Simulation summary

With MACE-MPA-0 (machine-learned potential), we obtain for Na2CuAsS4 in I-42m a volume per atom of 23.8 Å³/atom.
Calculations on magnesium silicon nitride (MgSiN2) in No. 156 with DFT-r2SCAN yield a C33 of 342.0 GPa, a C44 of 66.38 GPa, a Voigt-Reuss-Hill Poisson ratio ν_VRH of 0.266, a speed of sound (longitudinal, polycrystalline) of 9.664 km/s, an isotropic aggregate V_S of 5.456 km/s and a Θ_D (elastic) of 817.4 K. As measured, MgSiN2 (Pna21) has a Poisson's ratio of 0.237 (ceramic), a longitudinal speed of sound of 10.33 km/s (polycrystal), a transverse speed of sound of 5.99 km/s (polycrystal) and a Debye temperature of 900 K (polycrystal, from elastic constants).
Calculations on Mg2CuAlSe4 (magnesium copper aluminum selenide) in No. 121 with DFT-r2SCAN yield a calculated bandgap of 1.94 eV.
Calculations on Ir4Ni2AlIn5 in I4/mmm with HSEsol yield a calculated bandgap of 0.00 eV.
Calculations on Cl1 F2 Rb1 in No. 166 with TASK (remark: doubtful) yield a harmonic mean of the directional hole effective masses of 4.431 m_e.
Calculations on Zr3NiO in Cmcm (+1.5% biaxial strain in the (010) plane) with PET-OMAD-S (machine-learned potential) (remark: without LO-TO splitting) yield a maximum zone-center phonon frequency (no LO-TO splitting) of 467 cm^-1.
Calculations on ZnSnS3 (zinc tin sulfide) in No. 148 with MACE-MPA-0+D3(BJ) (machine-learned potential) yield a ΔE_f of -0.57 eV per atom.
Calculations on Ta4AuSiC2 in P-6m2 with DFT (LDA) yield a volume per atom of 13.9 Å³/atom.
With DFT-r2SCAN, we obtain for Cd3 Mg2 Se2 Te3 in No. 44 a volume per atom of 31.9 Å³/atom.
With TASK, we obtain for CsAuH2 in R-3m an electron effective mass of 0.61 m_e.
With PET-OMAD-S+D3(BJ) (machine-learned potential), we obtain for As1 Bi2 Sb1 Se2 Te4 in No. 6 a bulk modulus B_0 of 48 GPa.
Calculations on rutile-type zirconium(IV) oxide with DFT-r2SCAN (remark: without LO-TO splitting) yield a maximum zone-center phonon frequency (no LO-TO splitting) of 778 cm^-1. Experimentally, ZrO2 (monoclinic, P21/c) has a highest zone-centre phonon of 753 cm⁻¹ (powder, Raman spectroscopy).
With DFT-HSE06, we obtain for Y4AsP2Se in P2/m a lowest zone-center optical phonon frequency (negative if imaginary) of 103.3 cm^-1.
With GFN1-xTB (tight binding), we obtain for C1 Ge4 Sn3 in No. 156 a volume per atom of 23.4 Å³/atom.
With rev-vdW-DF2, we obtain for 4H-SnS2 in P63mc (+3% biaxial strain in the (0001) plane) a calculated bandgap of 0.67 eV. Experimentally, unstrained SnS2 (4-layer polytype, P63mc) has a band gap of 2.22 eV (optical absorption).
With DFT-r2SCAN, we obtain for S3 Se2 Te1 Zn6 in No. 156 ((0001) plane strained biaxially by +1.5%) a volume per atom of 22.5 Å³/atom.
With DFT-HSE06, we obtain for CsCu2BiCl6 (cesium copper bismuth chloride) in No. 148 a calculated bandgap of 3.48 eV.
Calculations on rutile germanium(IV) oxide (+2% [110] uniaxial strain) with DFT-HSE06 yield a calculated lowest direct band-gap energy E_dir of 3.654 eV. In experiments on unstrained GeO2 (rutile, P42/mnm), the band gap is 4.68 eV (10 K, optical absorption).
With DFT-r2SCAN, we obtain for lithium hexafluorotitanate (Li2TiF6) in No. 162 an a-axis lattice constant of 4.856 angstrom, a unit-cell edge length c of 4.429 angstrom, a calculated density of 3.227 g/cm³, a mean nearest-neighbour (NN) spacing of 1.908 angstrom and a mean separation ⟨d⟩ between lithium and its 6 closest neighbors of 2.009 angstrom. In the lab, it shows a = 4.88, c = 4.55 Å (Li2ZrF6 type, high-pressure phase).
Calculations on Er2In2S (erbium indium sulfide) in No. 166 with DFT-r2SCAN yield a ΔE_f of -0.95 eV per atom.
With PET-OMAD-S (machine-learned potential), we obtain for RbTlTe (rubidium thallium telluride) in No. 160 a bulk modulus B_0 of 16 GPa.
With HSE06+D3(BJ), we obtain for Al2 Ga2 S1 Se4 Te1 in No. 6 a bulk modulus B_0 of 47 GPa.
Calculations on Ti4IrPt3Ge4 (titanium iridium platinum germanide) in No. 215 with DFT-r2SCAN yield a calculated density of 9.944 g/cm³, a mean nearest-neighbour (NN) spacing of 2.558 angstrom, an a-axis lattice constant of 5.947 angstrom, a mean separation ⟨d⟩ between platinum and its 8 closest neighbors of 2.583 angstrom and a mean separation ⟨d⟩ between iridium and its 8 closest neighbors of 2.550 angstrom.
Calculations on Pt2CuAl intermetallic in No. 139 with DFT-r2SCAN yield a density of states within about 0.2 eV of the Fermi energy of 0.225 states/eV per atom, an average v_F of 10.14 10⁵ m/s, a VRH shear modulus G of 81.34 GPa, a Young's modulus (Voigt–Reuss–Hill average) of 217.2 GPa, a relative energy E_rel (reference: P4/mmm structure) of -12.72 meV per atom and a Voigt-Reuss-Hill Poisson ratio ν_VRH of 0.335.
With DFT (LDA), we obtain for W3TiN4 in Pm (remark: doubtful: it includes the strain energy of another functional's geometry) a ΔE_f of -0.77 eV per atom.
Calculations on At1 P1 Sr2 in No. 166 with DFT-PBEsol yield a static dielectric constant of 12.0.
With DFT-r2SCAN, we obtain for Be1 Cd4 S2 Se3 in No. 44 a ΔE_f of -0.78 eV per atom.
Calculations on ReTiMoS6 (rhenium titanium molybdenum sulfide) in No. 156 with MS-B86bl yield a density of states within about 0.2 eV of the Fermi energy of 0.377 states/eV per atom and a maximum local spin moment of 0.349 μB.
Calculations on Lu2CrO6 (lutetium chromium oxide) in No. 121 with DFT-r2SCAN yield a calculated lowest direct band-gap energy E_dir of 2.629 eV.
Calculations on NaCl-type barium monotelluride ((001) plane strained biaxially by +1.5%) with DFT-r2SCAN yield a calculated density of 4.869 g/cm³, a mean nearest-neighbour (NN) spacing of 3.517 angstrom, a shortest Ba–X distance (X in the first shell) of 3.517 angstrom, a longest Ba bond length in the first coordination shell of 3.584 angstrom and a strain along the (001) plane normal of -0.393 %. Experimentally, unstrained BaTe (Fm-3m) has a density of 5.13 g/cm³ (298 K).
With PET-MAD-S 1.6 (machine-learned potential), we obtain for Ag3 F2 H1 in No. 164 a lowest zone-center optical phonon frequency (negative if imaginary) of -211.5 cm^-1.
Calculations on Ag1 Au2 Mg2 Sc2 Zn1 in No. 115 with mBEEF yield a volume per atom of 18.2 Å³/atom.